Simulation summary

Task: estimate the PBEsol+D3(BJ) result for AsCaNa3Sb2Sr2 in #38.
Answer: mean atomic volume 27.2 A^3/atom

Q: What does DFT-PBEsol give for OZn in #186 (remark: without LO-TO splitting)?
A: The maximum zone-center phonon frequency (no LO-TO splitting) is 541 1/cm.

Q: What does HSE06+D3(BJ) give for CdI2-type HfSe2?
A: The computed minimum direct band gap is 2.023 eV.
In the lab, it shows a smallest direct gap of 2.02 eV (1T, reflectivity).

Task: estimate the DFT-PBEsol result for Cs2LaBiSe4 in P2/m.
Answer: computed minimum direct band gap 1.935 eV

Q: What does MACE-MPA-0 (machine-learned potential) give for Mg2Pb2S5Sn in #160 ([0001] axis strained uniaxially by -2.4%)?
A: The mean atomic volume is 22.8 A^3/atom.

Q: What does PBEsol+DMFT give for CoGa2Ni in #123?
A: The max. long-lived d moment (PM state) is 0.385 μB, the largest unscreened (instantaneous) d-shell local moment is 1.403 μB and the quasiparticle mass renormalization is 1.556.

Q: What does OFR2 give for CGe4Si5 in #160?
A: The DOS within ~0.2 eV of E_F is 0.059 states/eV per atom.

Task: estimate the DFT-PBEsol result for AlAsIn3Sb3 in #25 (remark: without LO-TO splitting).
Answer: maximum zone-center phonon frequency (no LO-TO splitting) 308 1/cm